{"compound": "Al3 In1 N3 Sb1", "space_group": "Cm", "method": "DFT-HSE06", "volume [Å³/atom]": 16.2}
{"compound": "Ag5Al4", "space_group": "Immm", "system": "+2.4% biaxial strain in the (010) plane", "method": "DFT-r2SCAN", "volume [Å³/atom]": 16.7}
{"compound": "TiMnO₃-II", "system": "(0001)-plane biaxial strain: -0.8%", "method": "rigid-ion Morse (force field)", "volume [Å³/atom]": 10.6, "experiment": "unstrained TiMnO3 (R-3): volume 10.89 Å³/atom (diffraction)"}
{"compound": "Li1 O6 Ru1 Si2", "space_group": "R3", "method": "DFT-r2SCAN", "volume [Å³/atom]": 8.5}
{"compound": "Ag2 Sc3", "space_group": "I4/mmm", "method": "HISS", "volume [Å³/atom]": 21.5}
{"compound": "chalcopyrite AgGaSe2", "space_group": "I-42d", "method": "DFT (LDA)", "volume [Å³/atom]": 23.6, "experiment": "volume 24.42 Å³/atom (diffraction)"}
{"compound": "Lu1 Si2 Zr1", "space_group": "Amm2", "method": "PET-OMat-S (machine-learned potential)", "volume [Å³/atom]": 18.9}
{"compound": "Heusler TiRu₂Ga", "space_group": "Fm-3m", "method": "GAM", "volume [Å³/atom]": 14.2}
{"compound": "Cs1 I6 Rb1 Sn1", "space_group": "P4₂/mmc", "method": "PET-OMat-S (machine-learned potential)", "volume [Å³/atom]": 47.7}
{"compound": "RuCoNi2Al6", "space_group": "P3m1", "method": "DFT-r2SCAN", "volume [Å³/atom]": 14.0}
{"compound": "Ga1 Rh1", "space_group": "P2₁3", "system": "(001)-plane biaxial strain: -2%", "method": "optPBE-vdW", "volume [Å³/atom]": 14.3, "experiment": "unstrained Ga1 Rh1 (Pm-3m): volume 13.55 Å³/atom (diffraction)"}
{"compound": "Cd1 Ga2 O4", "space_group": "R3m", "method": "DFT-PBEsol", "volume [Å³/atom]": 11.5}
{"compound": "Ca2Al2Se5", "space_group": "P-3m1", "method": "rev-vdW-DF2", "volume [Å³/atom]": 26.0}
{"compound": "ordered Mg₀.₅Hg₀.₅Te", "space_group": "Pmn2₁", "method": "PET-OMAD-S (machine-learned potential)", "volume [Å³/atom]": 33.9}
{"compound": "Cu1 Ni3 Pd2", "space_group": "P-3m1", "system": "pressurized to 3 GPa", "method": "EAM (force field)", "volume [Å³/atom]": 12.4}
{"compound": "SnSi2", "space_group": "I4/mmm", "method": "GFN1-xTB (tight binding)", "volume [Å³/atom]": 16.7}
{"compound": "P1 Sb2 Sc4 Si1", "space_group": "P-3m1", "method": "DFT-HSE06", "volume [Å³/atom]": 22.3}
{"compound": "Ca1 Pb2 Te3", "space_group": "Immm", "system": "+1% [010] uniaxial strain", "method": "PET-OMat-S (machine-learned potential)", "volume [Å³/atom]": 35.0}
{"compound": "Mg2 O3 V1", "space_group": "Immm", "system": "+1% [010] uniaxial strain", "method": "PET-OMat-S+D3(BJ) (machine-learned potential)", "volume [Å³/atom]": 9.8}
{"compound": "HfPt2S2Se4", "space_group": "P3m1", "system": "-2.4% biaxial strain in the (0001) plane", "method": "HSE06+D3", "volume [Å³/atom]": 21.6}
{"compound": "Ag1 Au3", "space_group": "Pmm2", "method": "DFT-r2SCAN", "volume [Å³/atom]": 17.5}
{"compound": "Ca4 Mg1 Sr1", "space_group": "P4/mmm", "method": "DFT-HSE06", "volume [Å³/atom]": 42.0}
{"compound": "Al1 Cl1 H4 Na2 O4", "space_group": "P4/nmm", "method": "DFT-PBEsol", "volume [Å³/atom]": 11.7}
{"compound": "Ag1 La1 O1", "space_group": "P4/nmm", "method": "MACE-MPA-0 (machine-learned potential)", "volume [Å³/atom]": 21.3}